Calculated properties

Q: What does DFT-r2SCAN give for RuIr (P4/mmm) (on the lattice of NbIr)?
A: The bulk modulus is 168 GPa.

Task: estimate the DFT-PBEsol result for rock-salt YSe (Fm-3m).
Answer: bulk modulus 88 GPa
In the lab, it shows a bulk modulus of 82 GPa (powder, high-pressure energy-dispersive XRD).

Q: What does DFT-PBEsol give for Mg₄Tl₃Ag (Im-3m)?
A: The bulk modulus is 46 GPa.

Q: What does DFT-PBEsol give for TaNb₂CN₂ (P-6m2)?
A: The bulk modulus is 325 GPa.

Q: What does PET-OMAD-S (machine-learned potential) give for CdZnS₂ (P-4m2)?
A: The bulk modulus is 67 GPa.

Task: estimate the DFT-PBEsol result for Nb (Im-3m) (at 3 GPa).
Answer: bulk modulus 192 GPa
As measured, Nb (Im-3m) at ambient pressure has a bulk modulus of 169 GPa (298 K, isothermal, ultrasonic).

Task: estimate the DFT-PBEsol result for stishovite (SiO₂).
Answer: bulk modulus 292 GPa
As measured, it has a bulk modulus of 316 GPa (stishovite).

Task: estimate the LAK result for cubic KTaO₃.
Answer: bulk modulus 207 GPa
In experiments on it, the bulk modulus is 230 GPa.